Simulation summary

Crystal & Symmetry & System & Functional & Remark & Result & experimental value \\
\hline
Cd3STe2 & Imm2 & - & PET-OMAD-S+D3(BJ) (machine-learned potential) & - & volume 29.7 Å3/atom & - \\
In2Au2Lu & I4/mmm & on the lattice of LaAu2In2 & AM05 & - & DOS near EF (about ±0.2 eV) 0.468 states/eV per atom & - \\
Ga2AlAg3Au3Y3 & Imm2 & - & PET-OMat-S (machine-learned potential) & - & volume 19.9 Å3/atom & - \\
ScLaNa2SeS3 & Pm & +2% biaxial strain in the (010) plane & PET-OMat-S (machine-learned potential) & - & volume 24.7 Å3/atom & - \\
Fe2Mn3 & P4/mmm & - & MEAM (force field) & - & Hill shear modulus 65.99 GPa; polycrystalline Young's modulus (Hill) 172.7 GPa; elastic stiffness coefficient c11 197.7 GPa; elastic stiffness coefficient c12 127.6 GPa; elastic stiffness coefficient c13 126.3 GPa; elastic stiffness coefficient c33 198.2 GPa & - \\
Pd2Rb3KH4 & Amm2 & - & EV93 & - & electron band mass 0.39 m₀ & - \\
zinc monoselenide (ZnSe) & R3m & +2% biaxial strain in the (0001) plane & GGA-PBEsol & - & total energy per atom referenced to zero strain 7.057 meV atom⁻¹; average of the two in-plane principal stresses (tension taken as positive) 2.462 GPa & - \\
RuRh3 & Pm-3m & on the lattice of Rh3Co & HSE & - & calculated VBM–CBM gap 0.00 eV & - \\
B20 SnRh & - & - & PET-OMat-S (machine-learned potential) & - & volume 17.6 Å3/atom & volume = 16.90 Å³/atom (diffraction) \\
Cu3Ni4 & R3 & - & GGA-PBEsol & - & formation energy 0.03 eV atom⁻¹ & - \\
IrNb5 & P2/m & - & rMS-RPBEl & - & DOS near EF (about ±0.4 eV) 0.761 states/eV per atom & - \\
ScInAl2N4 & P-4m2 & - & HSE & - & calculated VBM–CBM gap 3.12 eV & - \\
CuIrTi & Cmcm & - & r²SCAN & - & softest optical mode frequency at q = 0 (negative if unstable) 54.08 cm-1 & - \\
LiGaTe2 & I4/mcm & - & r²SCAN & - & calculated minimum direct energy gap 0.464 eV & LiGaTe2 (chalcopyrite, I-42d): band gap = 2.31 eV \\
CaF2 & Fm-3m & +2% uniaxial strain along [110] & r²SCAN & - & total energy per atom referenced to zero strain 1.683 meV atom⁻¹; uniaxial stress (tension positive) 2.006 GPa & - \\
Li2Ag2TiSe4 & C222 & - & r2SCAN+rVV10 & - & formation energy -0.79 eV atom⁻¹ & - \\
CuCdAlS3 & Cm & - & GGA-PBEsol & doubtful & ε∞ (isotropic average) 7.116; long-wavelength index of refraction (isotropic average) 2.667 & - \\
10H-zinc monosulfide & - & -2.4% biaxial strain in the (0001) plane & HSE & - & calculated VBM–CBM gap 3.43 eV & unstrained ZnS (phase not stated): band gap = 3.68 eV (300 K) \\
ZnCa2O3 & Immm & - & r²SCAN & - & hole effective mass (harmonic mean over directions) 1.908 m₀ & - \\
Zn4HgS4Se & Imm2 & - & optPBE-vdW & - & volume 22.4 Å3/atom & - \\
ZrRuFePb & F-43m & on the lattice of ZrRuFeSn & AM05 & - & magnetic moment per atom 0.00 Bohr magnetons per atom & - \\
Bi3S3O2 & I4/mmm & - & PET-OMat-S+D3(BJ) (machine-learned potential) & - & softest optical mode frequency at q = 0 (negative if unstable) 12.28 cm-1 & - \\
BeMgGe2P4 & I-4 & -3.6% biaxial strain in the (001) plane & r²SCAN & - & static dielectric constant ε0 11.0 & - \\
TiAl3-type Pd3In & I4/mmm & - & PBEsol+DMFT & - & largest local d moment surviving at long times in the paramagnet 0.020 μB; largest equal-time local magnetic moment of any d shell 0.684 μB; ratio of the quasiparticle effective mass to the band mass 1.041 & - \\
GaSeCl & P2_1/m & - & BEEF-vdW & without LO-TO splitting & ω_max(Γ) 402 cm-1 & - \\
Ti5WC6 & P-6m2 & on the lattice of WMo5C6 & HSE & - & DOS near EF (about ±0.4 eV) 0.247 states/eV per atom & - \\
RhZrSb & F-43m & - & r²SCAN & - & formation energy -1.14 eV atom⁻¹ & - \\
SiAsS & P-1 & - & GLLB-SC & - & hole effective mass (harmonic mean over directions) 1.297 m₀ & - \\
AlSn2MgSr & I-4m2 & - & r²SCAN & - & ρλ along the c-axis 13.35 10⁻¹⁶ Ω m² & - \\
MgLi2GeSe4 & I-4 & - & HSE & - & calculated VBM–CBM gap 3.09 eV & - \\
Tl2ICl & Amm2 & +1% biaxial strain in the (001) plane & HSE & - & calculated minimum direct energy gap 2.372 eV & - \\
Ca4BaTe5 & I4/mmm & - & GGA-PBEsol & - & volume 33.6 Å3/atom & - \\